DFT results

AlS (space group Fmm2, No. 42); r²SCAN+D3(BJ) (remark: without LO-TO splitting); top optical phonon: 505 cm⁻¹
Hg₂BC₂ (space group I4/mmm, No. 139); r2SCAN (remark: without LO-TO splitting); top optical phonon: 1441 cm⁻¹
rhombohedral S; vdW-DF3-opt1 (remark: without LO-TO splitting); top optical phonon: 436 cm⁻¹ [measured: highest zone-centre phonon = 471 cm⁻¹ (183 K, Raman)]
CO2 (space group Pa-3), at 4 GPa; rVV10 (remark: without LO-TO splitting); top optical phonon: 2319 cm⁻¹ [measured: CO2 (alpha-CO2 (cubic), Pa-3): highest zone-centre phonon = 2344 cm⁻¹ (film, 65 K, infrared transmission spectroscopy)]
Mg₄NiTl (space group I422, No. 97); PBEsol (remark: without LO-TO splitting); top optical phonon: 269 cm⁻¹
InGaAlP₃ (space group Cc, No. 9); GFN1-xTB (tight binding) (remark: without LO-TO splitting); top optical phonon: 404 cm⁻¹
Zr₃N₂ (space group R3̄m, No. 166); r2SCAN (remark: without LO-TO splitting); top optical phonon: 481 cm⁻¹
Ca₂MgO₃ (space group Immm, No. 71), 1.5 GPa; PBEsol (remark: without LO-TO splitting); top optical phonon: 472 cm⁻¹
ZnPbPAs (space group R3m, No. 160); PBEsol (remark: without LO-TO splitting); top optical phonon: 289 cm⁻¹
Pb6HgSe7 (space group I4/mmm); SevenNet-0 (machine-learned potential) (remark: without LO-TO splitting); top optical phonon: 159 cm⁻¹
TiIrRhIn (space group I4̄m2, No. 119), (001)-plane biaxial strain: +0.5%; PET-OMAD-S (machine-learned potential) (remark: without LO-TO splitting); top optical phonon: 232 cm⁻¹
Cs₂SeI₄ (space group I4/mmm, No. 139), (001)-plane biaxial strain: -2.4%; CHGNet 0.3.0+D3(BJ) (machine-learned potential) (remark: without LO-TO splitting); top optical phonon: 148 cm⁻¹
Mg₂Pb₃S₃Se₂ (space group R3̄m, No. 166), (101̄0)-plane biaxial strain: +1%; r2SCAN (remark: without LO-TO splitting); top optical phonon: 301 cm⁻¹
HgIn₄As₄Se (space group R3m, No. 160); PBEsol (remark: without LO-TO splitting); top optical phonon: 219 cm⁻¹
Mg₃ZnGe₂O₈ (space group P3̄m1, No. 164); PET-OMat-S+D3(BJ) (machine-learned potential) (remark: without LO-TO splitting); top optical phonon: 775 cm⁻¹
CaLa₂Ru (space group R3̄m, No. 166); HSE06 (remark: without LO-TO splitting); top optical phonon: 137 cm⁻¹